According to r²SCAN, Pd3P2S8 (palladium thiophosphate) in #164 has a volume of 24.3 Å³/atom. As measured, Pd3P2S8 (P-3m1) has a volume of 22.54 Å³/atom (diffraction).
At the r²SCAN level, tetragonal lead(II) titanate in #99 shows a volume of 13.2 Å³/atom. In the lab, it shows a volume of 12.66 Å³/atom (90 K, diffraction).
At the PBEsol level, BeBaP in #187 shows a volume of 20.7 Å³/atom.
According to r2SCAN+U, CoSr2SbO6 in #2 has a volume of 12.4 Å³/atom.
According to r2SCAN+rVV10, CaBeB2O5 in C2 has a volume of 9.6 Å³/atom. As measured, CaBeB2O5 (P21/c) has a volume of 9.16 Å³/atom (diffraction).
At the r²SCAN level, AlInSr in #62 shows a volume of 27.3 Å³/atom.
According to r²SCAN, CuZn4P3 in Cm has a volume of 16.9 Å³/atom.
According to r²SCAN, Nb2BSb in P63/mmc has a volume of 16.5 Å³/atom.
According to r2SCAN+rVV10, AcH3 (actinium trihydride) in #176 has a volume of 17.8 Å³/atom.
At the r²SCAN level, Y2PS in #166 shows a volume of 22.1 Å³/atom.
At the r²SCAN level, Ca2Na2N in #164 shows a volume of 28.7 Å³/atom.
According to r2SCAN+rVV10, Be2OsC6N6 in #164 has a volume of 17.1 Å³/atom.
At the r2SCAN+rVV10 level, ReTaHf2 in #225 shows a volume of 18.4 Å³/atom.
According to r²SCAN, Cu3TeS2 in P3m1 has a volume of 18.6 Å³/atom.
At the r²SCAN level, Cu3La3P4 in #220 shows a volume of 19.7 Å³/atom.
At the r²SCAN level, AlTiOs2 in #225 shows a volume of 14.1 Å³/atom.
According to r²SCAN, Ga2BePt2Si in #115 has a volume of 15.8 Å³/atom.
At the r²SCAN level, CsTlO4C in #174 shows a volume of 16.7 Å³/atom.
According to r2SCAN+rVV10, VAgCs2S4 in #70 has a volume of 30.3 Å³/atom. In experiments on it, the volume is 30.87 Å³/atom (diffraction).
At the r²SCAN level, NiGdB4 in #65 shows a volume of 9.8 Å³/atom.
According to r2SCANh, K4Ti3S14 in C2/c has a volume of 24.2 Å³/atom.
At the r2SCAN+rVV10 level, BiNbO4 in C2/c shows a volume of 13.0 Å³/atom. In experiments on BiNbO4 (P-1), the volume is 13.55 Å³/atom (diffraction).
According to r²SCAN, Ni8Ta8GeSi7 in #6 has a volume of 13.4 Å³/atom.
According to r2SCAN+rVV10, CaBa3Sb2 in #71 has a volume of 40.3 Å³/atom.